First-principles data

| Compound | Space group | Case | Theory | Remark | Result | experiment |
|---|---|---|---|---|---|---|
| hexagonal lithium peroxide | P6̄m2 | - | PBEsol | - | calculated density 2.323 g/cm³; mean nearest-neighbor separation 1.789 Å; lattice parameter along the a axis 3.108 Å; lattice parameter c 3.921 Å; shortest Li–X distance (X any atom) 1.950 Å | LiO (P63/mmc): density 2.31 g/cm³ |
| BaTe | P63/mmc | - | r²SCAN | - | E_f -2.0 eV/atom | BaTe (Fm-3m): formation enthalpy -269.6 kJ/mol |
| phase III potassium nitrate | - | +0.5% isotropic strain within the (101̄0) plane | r²SCAN | doubtful | conduction-band effective mass 2.82 m₀ | - |
| tetragonal ScPtCuZn | I4̄m2 | cell parameters taken from ScPtPdZn | MACE-MPA-0 (machine-learned potential) | without LO-TO splitting | maximum zone-center phonon frequency (no LO-TO splitting) 221 cm⁻¹ | - |
| orthorhombic W₂IrPt | Pmmm | - | r²SCAN | - | ρ(300 K) 20 μΩ cm | - |
| layered hexagonal MgMoN₂ | - | - | PBEsol | - | total (electronic + ionic) dielectric constant 15 | - |
| monoclinic HgZn₃S₂Se₂ | Pm | - | r²SCAN | - | theoretical min. direct gap 1.241 eV | - |
| Sr6Se3TeS2 | C2/m | - | PBEsol | doubtful | conduction-band effective mass 0.38 m₀ | - |
| MgGa2SiN4 | I-42m | +3% biaxial strain in the (001) plane | evGW@r²SCAN | - | theoretical E_g 4.6 eV | - |
| hexagonal LiSr₂CuAs₂ | P6̄m2 | - | vdW-DF-C09 | - | hole effective mass (harmonic mean over directions) 0.112 m₀ | - |
| InGa3S2Se4 | P1 | - | PBEsol | - | mean atomic volume 25 Å^3/atom | - |
| Ca2NBr | R3m | - | r²SCAN | - | lattice parameter along the a axis 3.687 Å; lattice parameter c 20.98 Å; calculated density 3.511 g/cm³; mean nearest-neighbor separation 2.612 Å | - |
| gamma-TaNO | - | - | PBEsol | - | total (electronic + ionic) dielectric constant 36 | - |
| W2Pt | I4/mcm | - | r²SCAN | - | lowest zone-centre optic mode frequency (negative when imaginary) 67.43 cm⁻¹ | - |
| cubic Rb₂ZrBr₆ | Fm3̄m | - | rMGGAC | - | theoretical E_g 3.4 eV | - |
| rhombohedral NbTe₂H | R3m | - | PBEsol on HSE06 bands + SOC | - | directionally averaged electron mobility at 300 K 366.9 cm²/Vs; ab-plane electron mobility μ_e at T = 300 K 339.7 cm²/Vs; μ_e along c at 300 K 421.1 cm²/Vs; μ_h,ab (300 K) 61.20 cm²/Vs | - |
| Ga3AlAsSb3 | P3m1 | -2% uniaxial strain along [11-20] | LDA | - | mean atomic volume 26 Å^3/atom | - |
| cubic NbNi₅ | F4̄3m | - | OFR2 | - | mean atomic volume 11 Å^3/atom | - |
| trigonal HfNbV₂N₄ | P3m1 | - | SevenNet-l3i5 (machine-learned potential) | doubtful: it relaxed to a cell whose proportions differ from the given one's by over 8% | mean atomic volume 10 Å^3/atom | - |
| tetragonal BaAg₂SiSe₄ | I4̄2m | +1% isotropic strain within the (001) plane | PBEsol | doubtful: the gap is so narrow that the bands may be crossed or inverted | theoretical min. direct gap 0.851 eV | - |
| polar orthorhombic hafnium oxide | Pca2₁ | - | BEEF-vdW | - | theoretical min. direct gap 4.649 eV | HfO2 (monoclinic, P21/c): smallest direct gap 5.61 eV (powder, 300 K, diffuse reflectance) |
| orthorhombic SiSnGe₂O₈ | Imm2 | - | HSE06 | - | theoretical E_g 3.9 eV | - |
| tetragonal Fr₂NbSeCl₅ | I4mm | -3% [001] uniaxial strain | HSE06 | - | theoretical min. direct gap 2.748 eV | - |
| orthorhombic BaCaCdAg | Amm2 | - | PET-OMAD-S (machine-learned potential) | - | lowest zone-centre optic mode frequency (negative when imaginary) 67.65 cm⁻¹ | - |